Ag₃O (P-31m) / r2SCAN / room-temperature resistivity: 56.3 μΩ-cm
CaPdIn (Pnma) / r2SCAN / room-temperature resistivity: 18.5 μΩ-cm
Sc₅PS₄ (Immm) / PBEsol / room-temperature resistivity: 22.0 μΩ-cm
ThRu₃C (Pm-3m) / r2SCAN / room-temperature resistivity: 11.5 μΩ-cm
Hf₄InC₂ (Cmcm) / r2SCAN / room-temperature resistivity: 36.5 μΩ-cm
Pr3Mg4Tl4 (Immm) / r2SCAN / room-temperature resistivity: 43.0 μΩ-cm
Y₈ZrN₆ (R-3) / r2SCAN / room-temperature resistivity: 37.6 μΩ-cm
BaZr4Te8 (R-3m) / PBEsol / room-temperature resistivity: 119.8 μΩ-cm
CaErTe2 (R-3m) / r2SCAN / room-temperature resistivity: 31.8 μΩ-cm
MgCuAl₂ (Cmcm) / r2SCAN / room-temperature resistivity: 6.3 μΩ-cm
V₂SiC (P6₃/mmc) / r2SCAN / room-temperature resistivity: 22.2 μΩ-cm
orthorhombic RuB₂ / r2SCAN / room-temperature resistivity: 28.4 μΩ-cm; vs expt.: resistivity 22.5 μΩ cm (orthorhombic layered, puckered boron honeycomb, 315 K, electrical transport)
ScPd2In2 (P-3m1) / r2SCAN / room-temperature resistivity: 10.0 μΩ-cm
KIrSi (P4/nmm) / r2SCAN (remark: relaxed again to a c axis 13% longer than its try's) / room-temperature resistivity: 31.2 μΩ-cm
Na2Au3Sn5 (Cmc21) / r2SCAN / room-temperature resistivity: 51.7 μΩ-cm
V3CP (Cmcm) / r2SCAN / room-temperature resistivity: 52.9 μΩ-cm
La₄As₃S (Cmmm) / PBEsol / room-temperature resistivity: 24.6 μΩ-cm
MgZn2-type KNa₂ / r2SCAN / room-temperature resistivity: 10.1 μΩ-cm
Y₄Se₃ (Cmmm) / r2SCAN / room-temperature resistivity: 68.7 μΩ-cm
β-NiAs₂ / PBEsol / room-temperature resistivity: 16.0 μΩ-cm
RbIn₂As₂ (C2/m) / PBEsol / room-temperature resistivity: 46.6 μΩ-cm
La₅Ru₂ (C2/c) / r2SCAN / room-temperature resistivity: 278.8 μΩ-cm
BaMg₃Hg₂ (C2/m) / PBEsol / room-temperature resistivity: 48.5 μΩ-cm
Zr₃ON (C2/m) / r2SCAN / room-temperature resistivity: 63.9 μΩ-cm
Cu4Zn3Ga2 (R-3m) / r2SCAN / room-temperature resistivity: 7.0 μΩ-cm
ordered V₂In₀.₅Al₀.₅C (P-6m2) / r2SCAN / room-temperature resistivity: 25.5 μΩ-cm
Pd₅SnSe₂ (I4/mmm) / r2SCAN / room-temperature resistivity: 46.9 μΩ-cm
BaMg₂Sn₂ (P4/nmm) / PBEsol / room-temperature resistivity: 49.1 μΩ-cm
BiPtSe (P213) / r2SCAN / room-temperature resistivity: 46.4 μΩ-cm
ScNiSn (Pnma) / r2SCAN / room-temperature resistivity: 31.9 μΩ-cm
Ti₆ON₂ (P-31m) / PBEsol / room-temperature resistivity: 69.4 μΩ-cm
epsilon-Ag3Sn (Pmmn) / r2SCAN / room-temperature resistivity: 9.6 μΩ-cm; vs expt.: resistivity 12.5 μΩ cm (Cu3Ti type (oP8))